Simulation summary

Q: What does PBEsol give for a substitutional Au impurity at the Ni site (Au_Ni) (next to 4 Co, 4 Fe and 4 Ni) in MnFeCo2Ni4 (P4mm) (1 of 16 replaced)?
A: The near-Fermi-level density of states (DOS, window half-width ≈ 0.4 eV) is 1.106 states/eV per atom, the spin polarization P close to the Fermi level is -5.15 %, the M_tot per cell is 42.36 μB and the maximum site-projected spin moment is 2.892 μB.

Task: estimate the r2SCAN result for a substitutional Si impurity at the Pd site (Si_Pd) (site 2 of 2) in D022 NbPd3 (1 of 27 replaced).
Answer: near-Fermi-level density of states (DOS, window half-width ≈ 0.4 eV) 0.549 states/eV per atom

Task: estimate the PBEsol result for a substitutional W impurity at the Nb site (W_Nb) in HfNb2C3 (P-3m1) (1 of 8 replaced).
Answer: near-Fermi-level density of states (DOS, window half-width ≈ 0.4 eV) 0.321 states/eV per atom

Q: What does rVV10 give for TaTi2SnSe8 (P3m1)?
A: The near-Fermi-level density of states (DOS, window half-width ≈ 0.4 eV) is 0.420 states/eV per atom.

Task: estimate the r2SCAN result for MnRuP4 (P2/m).
Answer: near-Fermi-level density of states (DOS, window half-width ≈ 0.4 eV) 0.266 states/eV per atom, spin polarization P close to the Fermi level -81.57 % and maximum site-projected spin moment 1.244 μB

Q: What does r²SCAN+D3(BJ)-ATM+SOC give for HfTi5V2N4 (Pm)?
A: The near-Fermi-level density of states (DOS, window half-width ≈ 0.4 eV) is 0.525 states/eV per atom.

Task: estimate the HSE06 result for neutral antisite Zr on the Ga sublattice (Zr_Ga) in Zr4GaC2 (Cmcm) (simulation box of 42 atoms).
Answer: near-Fermi-level density of states (DOS, window half-width ≈ 0.4 eV) 0.363 states/eV per atom

Task: estimate the HSE06 result for Hf15Te10Br2 (Cm) (dopants far apart).
Answer: near-Fermi-level density of states (DOS, window half-width ≈ 0.4 eV) 0.409 states/eV per atom

Q: What does PBEsol give for In9GaSn2 (P4/mmm)?
A: The near-Fermi-level density of states (DOS, window half-width ≈ 0.4 eV) is 0.485 states/eV per atom.

Q: What does LDA give for In3GaN2As2 (Amm2)?
A: The near-Fermi-level density of states (DOS, window half-width ≈ 0.4 eV) is 0.155 states/eV per atom.

Q: What does r2SCAN give for a neutral vacancy on the S sublattice (V_S) (site 2 of 2) in BaHf4S8 (R-3m) (simulation box of 26 atoms)?
A: The near-Fermi-level density of states (DOS, window half-width ≈ 0.4 eV) is 0.372 states/eV per atom.

Task: estimate the PBEsol result for a substitutional Ga impurity at the Pd site (Ga_Pd) in B2 PdAl (Ga doping level: 6.25%).
Answer: near-Fermi-level density of states (DOS, window half-width ≈ 0.4 eV) 0.303 states/eV per atom

Q: What does PBEsol give for a substitutional Si impurity at the Ga site (Si_Ga) in Ca2Ga2Al5 (P4/mmm) (1 of 8 replaced)?
A: The near-Fermi-level density of states (DOS, window half-width ≈ 0.4 eV) is 0.332 states/eV per atom.

Q: What does r2SCAN give for cubic copper(II) chromite?
A: The near-Fermi-level density of states (DOS, window half-width ≈ 0.4 eV) is 0.477 states/eV per atom, the spin polarization P close to the Fermi level is 99.77 % and the maximum site-projected spin moment is 2.467 μB.
When CuCr2O4 (Fddd) is measured, the ordered moment is 2.61 μB (for Cr, 2 K, neutron powder diffraction).

Q: What does rev-vdW-DF2 give for a neutral Ta-on-W antisite in TaWS4 (Pmmn) (24-atom cell)?
A: The near-Fermi-level density of states (DOS, window half-width ≈ 0.4 eV) is 0.496 states/eV per atom.

Task: estimate the r2SCAN result for a neutral vacancy on the Au sublattice (V_Au) in Au3InSnBi (R3) (simulation box of 24 atoms).
Answer: near-Fermi-level density of states (DOS, window half-width ≈ 0.4 eV) 0.399 states/eV per atom

Q: What does HSE06 give for a neutral vacancy on the Ta sublattice (V_Ta) in a sheet of Zr2TaSe6 (simulation box of 36 atoms)?
A: The near-Fermi-level density of states (DOS, window half-width ≈ 0.4 eV) is 0.186 states/eV per atom.

Task: estimate the r2SCAN result for MgTi5 (P-6m2).
Answer: near-Fermi-level density of states (DOS, window half-width ≈ 0.4 eV) 1.074 states/eV per atom

Task: estimate the BEEF-vdW result for a substitutional Bi impurity at the As site (Bi_As) in Fe2Ni9As (P4/mmm) (1 of 4 replaced).
Answer: near-Fermi-level density of states (DOS, window half-width ≈ 0.4 eV) 0.864 states/eV per atom, spin polarization P close to the Fermi level -49.96 %, M_tot per cell 40.66 μB and maximum site-projected spin moment 2.909 μB

Task: estimate the HSE06 result for a neutral vacancy on the Ba sublattice (V_Ba) in BaScB2O6 (R-3) (simulation box of 40 atoms).
Answer: near-Fermi-level density of states (DOS, window half-width ≈ 0.4 eV) 0.379 states/eV per atom

Task: estimate the r²SCAN+rVV10+SOC result for LaIr2PdAl4 (R-3m).
Answer: near-Fermi-level density of states (DOS, window half-width ≈ 0.4 eV) 0.378 states/eV per atom

Task: estimate the HSE06 result for a neutral C vacancy in Hf2CN (R3m) (28-atom cell).
Answer: near-Fermi-level density of states (DOS, window half-width ≈ 0.4 eV) 0.320 states/eV per atom

Task: estimate the PBEsol result for a substitutional Cu impurity at the Ag site (Cu_Ag) (10-fold site) in SrAg8Ga4 (P-1) (1 of 16 replaced).
Answer: near-Fermi-level density of states (DOS, window half-width ≈ 0.4 eV) 0.304 states/eV per atom

Task: estimate the r2SCAN result for neutral antisite Hf on the Al sublattice (Hf_Al) (next to 3 Al, 1 Hf and 12 Mn) in HfMn8Al3 (P3m1) (simulation box of 36 atoms) (remark: doubtful).
Answer: near-Fermi-level density of states (DOS, window half-width ≈ 0.4 eV) 0.801 states/eV per atom, spin polarization P close to the Fermi level -27.55 %, M_tot per cell 21.87 μB and maximum site-projected spin moment 3.134 μB

Task: estimate the HSE06 result for neutral Li at an interstitial site (Li_i) in SnSi7C2 (Cm) (simulation box of 30 atoms).
Answer: near-Fermi-level density of states (DOS, window half-width ≈ 0.4 eV) 0.096 states/eV per atom

Task: estimate the HSE06 result for Nb8V (I4/mmm).
Answer: near-Fermi-level density of states (DOS, window half-width ≈ 0.4 eV) 1.170 states/eV per atom

Task: estimate the vdW-DF2 result for a substitutional N impurity at the C site (N_C) (site 2 of 2) in Ti4GaC3 (P6_3/mmc) (N doping level: 5.56%).
Answer: near-Fermi-level density of states (DOS, window half-width ≈ 0.4 eV) 0.292 states/eV per atom

Task: estimate the HSE06 result for Pd8In (I4/mmm).
Answer: near-Fermi-level density of states (DOS, window half-width ≈ 0.4 eV) 0.759 states/eV per atom

Q: What does HSE06 give for As substituting for N (site 4 of 4) in VW4CN4 (P3m1) (1 in 16)?
A: The near-Fermi-level density of states (DOS, window half-width ≈ 0.4 eV) is 0.255 states/eV per atom.

Q: What does r2SCAN give for a substitutional Si impurity at the Ga site (Si_Ga) in ScAuGa (P-6m2) (1 of 12 replaced) (remark: doubtful)?
A: The near-Fermi-level density of states (DOS, window half-width ≈ 0.4 eV) is 0.456 states/eV per atom.

Task: estimate the r2SCAN result for neutral antisite Sc on the Al sublattice (Sc_Al) in ScTiCu4Al2 (Fddd) (simulation box of 32 atoms).
Answer: near-Fermi-level density of states (DOS, window half-width ≈ 0.4 eV) 0.378 states/eV per atom

Task: estimate the r2SCAN result for AgZn4 (C2/m).
Answer: near-Fermi-level density of states (DOS, window half-width ≈ 0.4 eV) 0.265 states/eV per atom